Computed values

| Compound | Symmetry | Case | Method | Result | measured |
|---|---|---|---|---|---|
| Ag3CuNi2Sn2 | P-4m2 | - | PBEsol | energy of formation 0.00 eV per atom | - |
| PbSb2O6-type CaSb2O6 | P-31m | +2.25% uniaxial strain along [1-100], other dimensions held | HSE06@PBE | calculated band gap 4.38 eV | unstrained CaSb2O6 (layered structure, P-31m): band gap = 3.6 eV |
| rhombohedral CoPd | R-3m, no. 166 | under an applied pressure of 1.5 GPa | PBEsol | net moment 1.07 μB per atom | CoPd (alloy, Fm-3m) at ambient pressure: saturation moment per atom = 1.165 μB (magnetic induction) |
| orthorhombic CoPtNi2 | Pmmm, no. 47 | - | PBE | volume 12.2 Å³ per atom | - |
| tetragonal NiCu3Al4 | P4/mmm, no. 123 | - | PET-OMat-S (machine-learned potential) | energy of formation -0.30 eV per atom | - |
| NbW3 | Cmmm | - | SevenNet-l3i5 (machine-learned potential) | volume 16.7 Å³ per atom | - |
| L12 titanium trialuminide | Pm-3m, no. 221 | - | PET-MAD-S 1.6 (machine-learned potential) | shear modulus (Hill average) 66.60 GPa; Young's modulus (Hill average) 162.3 GPa; elastic constant C11 166.6 GPa; elastic constant C12 60.67 GPa; elastic constant C44 77.64 GPa; Poisson's ratio (Hill average) 0.218 | TiAl3 (I4/mmm): Poisson's ratio = 0.18; TiAl3 (tI8, I4/mmm): shear modulus = 93 GPa (polycrystal, average of single-crystal constants); TiAl3 (I4/mmm): Young's modulus = 215 GPa |
| triclinic sodium manganese dioxide | P-1, no. 2 | - | TPSS | largest spin moment on one atom 3.524 μB | ordered moment = 2.92 μB (for Mn, neutron powder diffraction) |
| monoclinic PdNi3Ge4 | Pm, no. 6 | under an applied pressure of 6 GPa | PET-OMat-S (machine-learned potential) | volume 13.8 Å³ per atom | - |
| rhombohedral LuAl3O6 | R3, no. 146 | +1.5% (11-20) biaxial strain | PBE | calculated smallest direct gap 4.816 eV | - |
| rhombohedral InScO3 | R3m, no. 160 | - | SevenNet-0+D3(BJ) (machine-learned potential) | shear modulus (Hill average) 52.99 GPa; Young's modulus (Hill average) 143.4 GPa; elastic constant C11 262.5 GPa; elastic constant C12 177.2 GPa; elastic constant C13 91.22 GPa; elastic constant C33 239.7 GPa | - |
| rhombohedral InGa3NSb3 | R3m, no. 160 | - | PET-OMAD-S (machine-learned potential) | shear modulus (Hill average) 21.20 GPa; Young's modulus (Hill average) 57.11 GPa; elastic constant C11 88.46 GPa; elastic constant C12 49.75 GPa; elastic constant C13 47.44 GPa; elastic constant C33 93.57 GPa | - |